Calculated properties

Formula & Symmetry & experiment & Functional & Volume [Å³/atom] \\
\hline
monoclinic KClO3 & #11 & volume = 17.05 Å³/atom (diffraction) & MACE-MPA-0 (a learned potential that was trained on PBE), at its own relaxed structure and not DFT's & 19 \\
orthorhombic CsYCdSe3 & #63 & volume = 30.91 Å³/atom (153 K, diffraction) & revPBE+D3 & 31 \\